Task: estimate the r2SCAN result for BaAl2HfO6 (space group R32) (on the lattice of BaAl2TiO6).
Answer: softest optical mode frequency at q = 0 (negative if unstable) -242.0 1/cm

Q: What does HSE06 give for rhombohedral ordered In0.2Ga0.8P0.8Sb0.2 (space group R3m, No. 160) (under uniaxial strain of +1% in the [0001] direction)?
A: The computed band gap is 0.38 eV.

Task: estimate the LDA (VWN) result for trigonal elemental selenium (+1.6% equibiaxial strain in (0001), other strain components zero).
Answer: computed minimum direct energy gap 0.512 eV
As measured, unstrained Se (P3221) has a smallest direct gap of 1.95 eV (at an unstated temperature).

Task: estimate the PBE0@PBE result for wurtzite gallium mononitride (under 6 GPa).
Answer: computed band gap 3.84 eV
Experiment gives GaN (wurtzite, P63mc) at ambient pressure a band gap of 3.5 eV.

Task: estimate the r2SCAN result for monoclinic Ag5FeGe2O8 (space group C2, No. 5).
Answer: maximum site-projected spin moment 4.020 Bohr magnetons

Q: What does r2SCAN give for rhombohedral LuGa2AlO6 (space group R3, No. 146)?
A: The θD from elastic constants is 548.3 K.

Q: What does SevenNet-l3i5 (machine-learned potential) give for trigonal HgCd2SeTe2 (space group P3m1, No. 156)?
A: The softest optical mode frequency at q = 0 (negative if unstable) is 21.83 1/cm.

Task: estimate the PBEsol result for orthorhombic Te2MoO9 (space group Cmmm, No. 65).
Answer: D_calc 4.650 g/cm^3, ⟨dNN⟩ 1.904 Å and unit-cell edge length c 3.808 Å